Computed values

When Ga₅In₂N₇ (space group I4̄m2) is calculated with r²SCAN, the lowest optical phonon at the zone centre (negative if imaginary) is 75.49 cm⁻¹, the mean lattice thermal conductivity at 300 K is 75.17 W/(m K), the lattice thermal conductivity across the c axis at 300 K is 93.48 W/(m K) and the mean lattice thermal conductivity at 300 K with a single isotope of each element is 84.82 W/(m K). We ran optPBE-vdW on Ta3Pd (space group Pm-3n) and found that its lowest optical phonon at the zone centre (negative if imaginary) is 76.74 cm⁻¹. When MoWTaAs₃ (space group R3) is calculated with PET-OMat-S (machine-learned potential), the lowest optical phonon at the zone centre (negative if imaginary) is 117.6 cm⁻¹. When Au3Ag3Al2 (space group P-62m) is calculated with EAM (force field), the lowest optical phonon at the zone centre (negative if imaginary) is 29.96 cm⁻¹. When TlAgTe (space group P-6m2) is calculated with PBEsol, the lowest optical phonon at the zone centre (negative if imaginary) is 19.64 cm⁻¹. We ran SevenNet-0 (machine-learned potential) on Mo₂Ti₃ (space group R3̄m) and found that its lowest optical phonon at the zone centre (negative if imaginary) is 81.72 cm⁻¹. When GaCa₂IO₆ (space group R3) is calculated with r²SCAN, the lowest optical phonon at the zone centre (negative if imaginary) is 98.88 cm⁻¹. We ran r²SCAN on WTaGeSi₃ (space group P4mm) (+1.6% (100) biaxial strain) and found that its lowest optical phonon at the zone centre (negative if imaginary) is 133.4 cm⁻¹. When ordered K₀.₅Na₀.₅NbO₃ (space group Pm) (-1.5% (001) biaxial strain) is calculated with PBEsol, the lowest optical phonon at the zone centre (negative if imaginary) is 93.25 cm⁻¹, the mean electronic relative permittivity is 5.321 and the long-wavelength refractive index (mean over directions) is 2.307. In the lab, K0.5Na0.5NbO3 (alloy, Amm2) shows a refractive index of 2.247 (film, at 670 nm, in the basal plane, 298 K, waveguide refractometry). In the lab, unstrained K0.5Na0.5NbO3 (alloy, Amm2) shows an electronic permittivity of 4.8 (99% dense, 295 K, oscillator fit to infrared reflectivity and THz spectra). We ran MACE-MPA-0+D3(BJ) (machine-learned potential) on InGa₃AsBi₃ (space group Amm2) (+1% (001) biaxial strain) and found that its lowest optical phonon at the zone centre (negative if imaginary) is 32.57 cm⁻¹. When rock-salt ScSe (space group Fm3̄m) (+0.75% (110) biaxial strain) is calculated with r²SCAN, the lowest optical phonon at the zone centre (negative if imaginary) is 225.6 cm⁻¹. When Ag₂Hf (space group P6/mmm) is calculated with N12, the lowest optical phonon at the zone centre (negative if imaginary) is 83.11 cm⁻¹. We ran HSE06 on FeMn4 (space group I4/m) (remark: not the ground state; doubtful) and found that its lowest optical phonon at the zone centre (negative if imaginary) is 223.9 cm⁻¹. When Al₂ZnSe₄ (space group I4̄2m) (+1% (110) biaxial strain) is calculated with PET-MAD-S 1.6+D3(BJ) (machine-learned potential), the lowest optical phonon at the zone centre (negative if imaginary) is 91.66 cm⁻¹. We ran r²SCAN on SnZnS₃ (space group R3̄) and found that its lowest optical phonon at the zone centre (negative if imaginary) is 73.23 cm⁻¹, its mean electronic relative permittivity is 6.553 and its long-wavelength refractive index (mean over directions) is 2.560. We ran PBEsol on GaAl2As2Sb (space group Pm) and found that its lowest optical phonon at the zone centre (negative if imaginary) is 42.80 cm⁻¹. When monoclinic HfO2 (space group P21/c) (+3% uniaxial strain along [001]) is calculated with PBEsol, the lowest optical phonon at the zone centre (negative if imaginary) is 103.3 cm⁻¹, the mean lattice thermal conductivity at 300 K is 10.84 W/(m K) and the mean lattice thermal conductivity at 300 K with a single isotope of each element is 10.87 W/(m K). Experiment gives unstrained HfO2 (monoclinic, P21/c) a thermal conductivity of 1.14 W/(m K). We ran PBEsol on GaSb (space group Pa3̄) (remark: metallic, and in good metals electrons carry most of the heat; the lattice part leaves out scattering by electrons, so may be too high) and found that its lowest optical phonon at the zone centre (negative if imaginary) is 46.36 cm⁻¹, its mean lattice thermal conductivity at 300 K is 5.329 W/(m K) and its mean lattice thermal conductivity at 300 K with a single isotope of each element is 5.362 W/(m K). Experimentally, GaSb (cubic, F-43m) has a thermal conductivity of 0.35 W/(cm K), or 35 W/(m K) (298 K). We ran r2SCAN+D3(BJ) on ordered InSe₀.₇₅S₀.₂₅ (space group R3m) (pressurized to 2 GPa) and found that its lowest optical phonon at the zone centre (negative if imaginary) is 26.10 cm⁻¹. When irarsite (IrAsS) (space group P213) is calculated with r²SCAN, the lowest optical phonon at the zone centre (negative if imaginary) is 129.5 cm⁻¹, the mean electronic relative permittivity is 13.83, the long-wavelength refractive index (mean over directions) is 3.719 and the birefringence (extraordinary less ordinary index) is 0.000. When SnCu₂Br₆ (space group R3̄) (pressurized to 2 GPa) is calculated with r2SCAN+D3(BJ), the lowest optical phonon at the zone centre (negative if imaginary) is 42.36 cm⁻¹. We ran SOGGA on In3Ga2P2Sb3 (space group R3m) and found that its lowest optical phonon at the zone centre (negative if imaginary) is 26.12 cm⁻¹. We ran r²SCAN on InLaO₃ (space group P2₁/m) and found that its lowest optical phonon at the zone centre (negative if imaginary) is 84.79 cm⁻¹. We ran HSE06 on LuBa₂PO₆ (space group Fm3̄m) (-0.8% (001) biaxial strain) and found that its lowest optical phonon at the zone centre (negative if imaginary) is 138.0 cm⁻¹. When Mg₂K₂Si₂O₇ (space group P3̄1m) is calculated with r²SCAN, the lowest optical phonon at the zone centre (negative if imaginary) is 135.3 cm⁻¹. We ran LDA on CsH2N (space group Cm) (+2% biaxial strain in the (100) plane) and found that its lowest optical phonon at the zone centre (negative if imaginary) is 41.57 cm⁻¹. When delafossite CuAlO2 (space group R-3m) (-2% uniaxial strain along [0001]) is calculated with PBEsol, the lowest optical phonon at the zone centre (negative if imaginary) is 149.4 cm⁻¹, the mean lattice thermal conductivity at 300 K is 59.85 W/(m K), the lattice thermal conductivity across the c axis at 300 K is 54.20 W/(m K), the lattice thermal conductivity along the c axis at 300 K is 71.17 W/(m K) and the mean lattice thermal conductivity at 300 K with a single isotope of each element is 60.80 W/(m K). As measured, unstrained CuAlO2 (delafossite, R-3m) has a thermal conductivity of 3.5 W/(m K) (298 K) and a thermal conductivity of 3.5 W/(m K) (298 K, bulk material). When MgCa₂Te₂S (space group Immm) is calculated with SevenNet-0 (machine-learned potential), the lowest optical phonon at the zone centre (negative if imaginary) is -161.8 cm⁻¹. When KSe (space group P6₃/mmc) (constrained to the KTe lattice) is calculated with PBEsol, the lowest optical phonon at the zone centre (negative if imaginary) is 22.30 cm⁻¹. We ran SOGGA on CuNiZrSi₂ (space group I4̄m2) and found that its lowest optical phonon at the zone centre (negative if imaginary) is 170.5 cm⁻¹. We ran PBEsol on TaSi₄GeC₄ (space group Cm) and found that its lowest optical phonon at the zone centre (negative if imaginary) is 94.50 cm⁻¹. When NiNb₄ (space group Fmmm) is calculated with PET-OMat-S (machine-learned potential), the lowest optical phonon at the zone centre (negative if imaginary) is 70.96 cm⁻¹.